Q: What does r²SCAN+rVV10 give for MgTe (space group F-43m)?
A: The computed band gap is 3.09 eV.
Experiment gives it a band gap of 3.5 eV (quoted in the Experimental column of Table 1).

Task: estimate the r²SCAN+D3(BJ)-ATM result for tetragonal zirconium titanium carbide (ZrTiC2) (space group P4/mmm).
Answer: computed band gap 0.00 eV

Task: estimate the rVV10 result for triclinic In2Se5S (space group P1) (uniaxial strain ∥ [001]: +2%, transverse dimensions constant).
Answer: computed band gap 0.28 eV

Q: What does PBEsol+DMFT give for trigonal barium iron zinc fluoride (BaFeZnF6) (space group P312)?
A: The computed band gap is 5.00 eV.

Q: What does TASK give for trigonal indium aluminum nitride (InAl2N3) (space group P3m1) (uniaxially strained by +1.5% along [0001])?
A: The computed band gap is 1.95 eV.

Q: What does HSE03 give for B2 FeSi (pressure: 9 GPa)?
A: The computed band gap is 0.00 eV.
Measurements on FeSi (B20 (ε), P213) at ambient pressure find a band gap of 0.05 eV.

Q: What does HISS give for rhombohedral indium gallium antimonide (InGa3Sb4) (space group R3m)?
A: The computed band gap is 0.62 eV.
Measurements on Ga0.75In0.25Sb (alloy, F-43m) find a band gap of 0.5 eV (polycrystal, 300 K, electrical and optical).

Q: What does r²SCAN0+SOC give for tetragonal barium palladium hydride (Ba2PdH4) (space group I4/mmm)?
A: The computed band gap is 2.96 eV.

Q: What does vdW-DF3-opt2 give for Ga2AlPSb2 (space group P3m1) (-1% biaxial strain in the (10-10) plane)?
A: The computed band gap is 0.00 eV.

Task: estimate the B3PW91 result for tetragonal MgHg4STe4 (space group I-4m2) (ε_biax = +1.5% in the (001) plane).
Answer: computed band gap 0.59 eV

Task: estimate the OFR2 result for Na4GaCl5 (space group C2/m).
Answer: computed band gap 3.65 eV

Q: What does r²SCAN+SOC give for hexagonal zirconium tantalum aluminum carbide (ZrTaAlC) (space group P6_3mc)?
A: The computed band gap is 0.00 eV.

Task: estimate the DD-r²SCANH result for Ca2NF (space group R-3m).
Answer: computed band gap 4.01 eV

Task: estimate the LDA (VWN) result for WFe (space group Cmmm).
Answer: computed band gap 0.00 eV

Q: What does DFT (LDA) give for monoclinic hafnium zirconium oxide (Hf3ZrO8) (space group P2/m)?
A: The computed band gap is 3.68 eV.

Task: estimate the MS-B86bl result for NiInBi (space group P63mc).
Answer: computed band gap 0.00 eV

Task: estimate the hybrid DFT (HSE06) result for monoclinic CaCu2SeS (space group C2/m).
Answer: computed band gap 2.05 eV

Task: estimate the HSE06+D3(BJ) result for monoclinic TeS2 (space group C2).
Answer: computed band gap 1.89 eV

Task: estimate the TASK result for tetragonal magnesium cadmium zinc selenide (Mg2CdZnSe4) (space group P-4m2) (ε_biax = +2% in the (110) plane).
Answer: computed band gap 3.20 eV

Q: What does DFT (LDA) give for MgZn4Te4S (space group I-4)?
A: The computed band gap is 1.46 eV.

Q: What does DFT (r2SCAN) give for Cd3HgZn2Te3Se3 (space group Cm)?
A: The computed band gap is 0.65 eV.

Q: What does hybrid DFT (HSE06) give for orthorhombic gallium aluminum arsenide (Ga4AlAs5) (space group Imm2)?
A: The computed band gap is 1.62 eV.
In the lab, Al0.2Ga0.8As (alloy, F-43m) shows a band gap of 1.76 eV (film, low temperature, -400 mV bias, photocurrent onset).

Task: estimate the HISS result for orthorhombic Cs-Cu-Au-Ag compound Cs4CuAu2Ag (space group Pmm2).
Answer: computed band gap 0.00 eV

Task: estimate the PBEsol+DMFT result for tetragonal TiSiC2 (space group P-4m2) (pressure: 4.5 GPa).
Answer: computed band gap 0.52 eV